First-principles data

ScSn2N3 (P-3m1)
functional: r2SCAN+SOC
volume: 13.2 Å³ per atom

ZnP2 (R3m)
functional: BEEF-vdW
volume: 16.6 Å³ per atom
experimental value: ZnP2 (P43212): volume 19.82 Å³/atom (diffraction)

Sc5CuSe6S2 (R3m), +1% biaxial strain in the (0001) plane
functional: CHGNet 0.3.0+D3(BJ) (machine-learned potential)
volume: 22.8 Å³ per atom

Ag7Al (P-1)
functional: EAM (force field)
volume: 17.0 Å³ per atom